Computed values

At the hybrid DFT (HSE06) level, monoclinic GaAl3P2NAs (Pm) shows a calculated bandgap energy of 0.3 eV.

Experiment gives unstrained NiMoO4 (P2/c) a band gap of 1.7 eV (polycrystal, 295 K, optical reflectance edge). According to r²SCAN+rVV10, wolframite-type NiMoO4 (P2/c) (-2.4% uniaxial strain along [100]) (remark: not the ground state) has a calculated bandgap energy of 1.5 eV.